DFT results

Mo2Ru4CuAl in R-3m, #166, (11-20)-oriented surface, 8.5 Å slab | HSE06 | N(E) within ~0.2 eV of EF: 0.449 states/eV per atom
Nb2Sn2Te5SSe2 in Cm, #8 | HSE03 | N(E) within ~0.4 eV of EF: 0.310 states/eV per atom
ZrTaC2 in C2/m, #12, (010)-oriented surface, 8.0 Å slab | r2SCAN | surface energy per unit area: 3.4 J/m^2
quadruple perovskite YV4Cu3O12 | BEEF-vdW | N(E) within ~0.4 eV of EF: 0.393 states/eV per atom | spin polarisation near the Fermi level: 68.74 % | largest on-site spin moment: 0.835 Bohr magnetons
BaMg3 in Fm-3m | HSE06 (remark: doubtful) | mean Fermi speed: 3.683 10⁵ m/s
Cd7S3Se2Te2 in Imm2, #44, Sb dopant on a Te site (Sb_Te), 1-in-4 replacement | r2SCAN | energy of substitution: 1.7 eV
Ruddlesden-Popper Sr2TiO4 in I4/mmm | DD-r2SCANH | computed largest energy gap near the Fermi level: 4.306 eV | computed gap between the highest occupied and lowest unoccupied levels: 4.306 eV [lab value: band gap = 3.52 eV (powder, 295 K, diffuse reflectance)]
Sc5Au4In in P4/mmm, #123, (101)-oriented surface, 6.6 Å slab | PBEsol | surface energy per unit area: 1.5 J/m^2
Ir2RhCo3 in P3m1, (11-20) surface, 5.3 Å film | vdW-DF-C09 | work function φ: 4.6 eV
MgPdGa in I4mm, #107 | PBEsol | cell volume per atom: 16 Å³/atom
φ-AgIn2, Au dopant on an Ag site (Au_Ag), 1-in-8 replacement | HSE06 | energy of substitution: -0.4 eV
B5P2AsBiSb in P1, #1 | r2SCAN | directionally averaged hole effective mass (harmonic mean): 0.324 mₑ | G_VRH: 120.6 GPa | VRH Young's modulus: 275.9 GPa | alloy formation enthalpy from the P1 parent compounds B5P2AsSb2 and B5P2AsBi2: 0.309 meV per atom | Voigt-Reuss-Hill Poisson ratio ν_VRH: 0.144 | vL (polycrystal): 7.017 km/s